PdNi3B2(110) slab (space group #42), 7.5 Å thick layer | hybrid DFT (HSE06) | work function: 4.89 eV
Zr6MoAg (space group #12), Re-on-Mo substitution, sublattice concentration 1/4 | DFT (r2SCAN) | density of states within about 0.4 eV of the Fermi level: 0.997 states/eV per atom
Mg2Zn3Al (space group #166), neutral Mg monovacancy, 24-atom supercell, referenced to the pure elements | DFT (r2SCAN) | formation energy: 0.88 eV
ScSbSeTe2 (space group #12) | HISS+SOC | theoretical band gap: 1.44 eV
Mg2Y (space group I41/amd), (001) surface, 13.8 Å film | mBEEF | density of states within about 0.2 eV of the Fermi level: 0.930 states/eV per atom
CsNaPb2Br6 (space group R3), neutral Li interstitial, 30-atom cell | DD-PBE0 | theoretical gap between filled and empty levels: 2.196 eV | net spin moment of the cell: 1 μB | largest spin moment on one atom: 0.412 μB
Y2CuAl3 (space group #194) | r2SCAN+D3(BJ)-ATM | formation energy: -0.51 eV/atom
Al6BAs7 (space group #160), Be-on-B substitution, sublattice concentration 1/4 | hybrid DFT (HSE06) | theoretical widest gap near the Fermi level: 1.127 eV | theoretical gap between filled and empty levels: 0.000 eV
BaAu4As2, slab model of the (100) surface, thickness: approx. 12 Å, indexing: ordered cell, substitution: Ag for outermost Au | DFT (PBEsol) | work function: 3.37 eV
ordered Zn0.25Cd0.75Se (space group #38) | Stillinger-Weber (force field) | volume: 28.9 Å³/atom
3R-LaCuO2, Rh-on-Cu substitution, sublattice concentration 1/8 | DD-RSH-CAM | theoretical gap between filled and empty levels: 3.648 eV | net spin moment of the cell: 2 μB | largest spin moment on one atom: 1.770 μB
In4Ga4Se7Te (space group #1), neutral Te antisite on the In site (site 4 of 4), 32-atom supercell | HSE06+D3(BJ) | theoretical widest gap near the Fermi level: 0.844 eV | theoretical gap between filled and empty levels: 0.844 eV | net spin moment of the cell: 1 μB | largest spin moment on one atom: 0.339 μB
BaMgPdZn (space group R3m), Cd substituting for Mg, 1 in 8 | hybrid DFT (HSE06) (remark: doubtful: it includes the strain energy of another functional's geometry) | substitution energy: 0.00 eV
Ca3SiO (space group Imma), S substituting for O, 25% S | MS-B86bl | theoretical widest gap near the Fermi level: 0.923 eV | theoretical gap between filled and empty levels: 0.923 eV [measured: undoped Ca3SiO (Imma): band gap = 0.87 eV (powder, diffuse reflectance)]
ordered GaP0.625As0.375 (space group #160), neutral Ga antisite on the P site (site 2 of 5), 48-atom supercell, referenced to the pure elements | DFT (PBEsol) | formation energy: 2.45 eV
Sn2SiGe3 (space group #25), Bi-on-Ge substitution (next to 2 Ge and 2 Si), sublattice concentration 1/12 | DFT (PBEsol) | density of states within about 0.4 eV of the Fermi level: 0.212 states/eV per atom
Co2Os2Ga (space group #8) | MACE-MPA-0 (machine-learned potential) | bulk modulus: 197 GPa
Ag5Cu4 (space group #42) | DFT (PBEsol) (remark: without LO-TO splitting) | highest zone-center phonon: 203 cm-1
CaSnF6(001) slab (space group #225), 4.2 Å thick layer | DFT (r2SCAN) | ionization potential: 9.38 eV
Y4RuPt3(110) slab (space group #123), 9.7 Å thick layer | r2SCAN+SOC (remark: doubtful: it includes the strain energy of another functional's geometry) | surface energy: 1.29 J/m2
EuAl2Ge2(11-20) slab (space group #164), 4.2 Å thick layer | hybrid DFT (HSE06) (remark: doubtful) | theoretical band gap: 0.67 eV
Ag2Hg6BiSbO12 (space group #148) | hybrid DFT (HSE06) (remark: doubtful: it includes the strain energy of another functional's geometry) | energy of mixing from AgHg3SbO6 and AgHg3BiO6 in the R-3c structure: 0.496 meV/atom
Rb2CoNi2S4 (space group Fmmm), neutral Co-on-Ni antisite, 36-atom cell | DFT (PBEsol) | density of states within about 0.4 eV of the Fermi level: 0.338 states/eV per atom | spin polarisation near the Fermi level: -66.00 % | net spin moment of the cell: 5 μB | largest spin moment on one atom: 0.892 μB
BaAuSbTe3 (space group P21/m), Bi substituting for Te (next to 1 Au and 2 Sb), 1 in 12 | DFT (r2SCAN) (remark: doubtful: the cells may differ in a second way, such as a distortion that only some of them made, so their differences needn't come from the stated change) | lattice constant c: 10.27 Å | mean distance from the doped site to its 3 nearest neighbours: 2.927 Å | change in volume per atom: 3.363 %
NiSi (space group Pmmn) | hybrid DFT (HSE06) | density of states within about 0.4 eV of the Fermi level: 0.205 states/eV per atom
Ag5Al4 (space group #139) | r2SCAN+rVV10 | density of states within about 0.2 eV of the Fermi level: 0.308 states/eV per atom
SrH2S2 (space group P-3m1) | DFT (LDA) | volume: 19.7 Å³/atom
Sc3TeSe (space group P21/m) | DFT (LDA) (remark: doubtful: it includes the strain energy of another functional's geometry) | formation energy: -1.16 eV/atom
Cu3Sn (space group P63/mmc), Pd substituting for Cu, 1 in 18 | SG4 (remark: doubtful: it includes the strain energy of another functional's geometry) | substitution energy: -0.72 eV
As2Se3 (space group #12), vanadium-on-As substitution (3-fold site), sublattice concentration 1/12 | hybrid DFT (HSE06) | theoretical widest gap near the Fermi level: 1.010 eV | theoretical gap between filled and empty levels: 1.010 eV | net spin moment of the cell: 2 μB | largest spin moment on one atom: 1.935 μB [measured: undoped As2Se3 (amorphous): optical gap = 1.8 eV (bulk glass)]
LaSc3Zn4 (space group P4/mmm), neutral La interstitial, 32-atom cell, from the pure elements | r2SCAN+SOC (remark: doubtful: it includes the strain energy of another functional's geometry) | formation energy: 3.31 eV
NbMo3C2N2 (space group #187), neutral C antisite on the N site, 32-atom supercell | DFT (LDA) | density of states within about 0.4 eV of the Fermi level: 0.291 states/eV per atom